First-principles data

Mg5SeTe4 in I-4 by DFT-PBE → calculated minimum direct band gap 2.319 eV
body-centered cubic Ti, pressure: 3 GPa by DFT-PBEsol → density of states within about 0.2 eV of the Fermi energy 2.087 states/eV per atom, average Fermi velocity 3.185 10⁵ m/s
WTiSe2Te2 in P3m1 by PBE+D3(BJ) → density of states within about 0.2 eV of the Fermi energy 0.416 states/eV per atom
TaMo3S2Te6 in P-6m2 by rev-vdW-DF2 → formation enthalpy -0.39 eV/atom
3R-WS2 in R3m by GFN1-xTB (tight binding) (remark: doubtful: it relaxed to a cell whose proportions differ from the given one's by over 8%) → relative total energy (R-3m phase taken as zero) -266.4 meV atom⁻¹
KBr in Pm-3m, at 4 GPa by rSCAN → calculated minimum direct band gap 5.668 eV; vs measured: KBr (Fm-3m) at ambient pressure: band gap 7.5 eV
D019 V3Sn in P63/mmc, at 4 GPa by DFT (r2SCAN) → mean atomic volume 15.0 Å³ per atom; vs measured: V3Sn (P63/mmc) at ambient pressure: volume 15.99 Å³/atom (diffraction)
SiGe in I-4m2 by DFT-PBE → mean atomic volume 17.3 Å³ per atom
Na2TaNbO6 in R-3 by DFT-PBE → mass per unit volume 5.668 g/cm3, average nearest-neighbour interatomic distance 2.083 Å, a-axis lattice constant 5.546 Å, cell parameter along the c axis 13.72 Å, average nearest-neighbor distance at the 3-coordinate Na site 2.441 Å
ScLuAl2Se6 in P21/c by DFT (r2SCAN) → mass per unit volume 5.321 g/cm3, average nearest-neighbour interatomic distance 2.497 Å, a-axis lattice constant 10.00 Å, b-axis lattice constant 6.816 Å, cell parameter along the c axis 6.967 Å, lattice parameter β (conventional cell) 100.7 °
MoSi4C5 in P3m1 by WC → calculated energy gap 0.00 eV
TiSnS4 in Imma by DFT-PBE → maximum distance from Sn to its first-shell neighbors 2.635 Å
LaInO3 in R-3c, -2% uniaxial strain parallel to [0001] by MACE-MPA-0 (machine-learned potential) → ΔE vs. the undeformed cell 2.748 meV atom⁻¹, axial stress under uniaxial loading (tensile positive) -3.081 GPa
Sn2GeSi5 in Cm by DFT-PBE → lowest ω_opt(Γ) (< 0 if imaginary) 64.84 1/cm
Cu2AlN2I in I-4m2 by DFT-PBEsol → mean atomic volume 13.1 Å³ per atom
Ti2NbCo9 in Cmmm by DFT (r2SCAN) → a-axis lattice constant 5.037 Å, b-axis lattice constant 15.11 Å, cell parameter along the c axis 3.562 Å, mass per unit volume 8.810 g/cm3, average nearest-neighbour interatomic distance 2.495 Å, minimum distance from Nb to its nearest neighbors 2.518 Å
FePb2TaO6 in Fm-3m, +2% biaxial strain in the (111) plane, other dimensions held by DFT-PBEsol (remark: doubtful) → largest atomic spin magnetic moment 4.008 μ_B, ΔE vs. the undeformed cell -41.23 meV atom⁻¹; vs measured: unstrained FePb2TaO6 (alloy, R3m): ordered moment 3.08 μB (for Fe, 10 K, neutron powder diffraction)
CoPd5Cl2, sheet by DFT-PBEsol → average nearest-neighbour interatomic distance 2.568 Å, vertical distance between the top and bottom atoms 7.003 Å, a-axis lattice constant 3.840 Å, average nearest-neighbor distance at the 4-coordinate Cl site 2.537 Å
HfTi3O8 in Cm, (001)-plane biaxial strain: -2.25% by GLLB-SC → hole effective mass mh* harmonically averaged over directions 1.789 mₑ
Au4In7Sb in Amm2, pressure: 3 GPa by DFT-PBEsol → density of states within about 0.4 eV of the Fermi energy 0.314 states/eV per atom
Mn2OSe in C2, constrained to the Cu2OSe lattice by DFT (r2SCAN) → density of states within about 0.2 eV of the Fermi energy 0.413 states/eV per atom, average Fermi velocity 2.889 10⁵ m/s, spin polarisation in the vicinity of the Fermi level 76.72 %, largest atomic spin magnetic moment 3.287 μ_B
wurtzite AlP in P63mc by GW (G₀W₀@PBE) → calculated energy gap 2.77 eV; vs measured: AlP (F-43m): band gap 2.45 eV (300 K)
TiRhCu2Al8 in P422 by SevenNet-0 (machine-learned potential) (remark: doubtful: it relaxed to a cell whose proportions differ from the given one's by over 8%) → lowest ω_opt(Γ) (< 0 if imaginary) 50.34 1/cm
Hg3SeTe2 in C222 by DFT (r2SCAN) → mass per unit volume 8.633 g/cm3, average nearest-neighbour interatomic distance 2.804 Å, a-axis lattice constant 4.583 Å, b-axis lattice constant 7.714 Å, cell parameter along the c axis 10.18 Å, average nearest-neighbor distance at the 4-coordinate Hg site 2.827 Å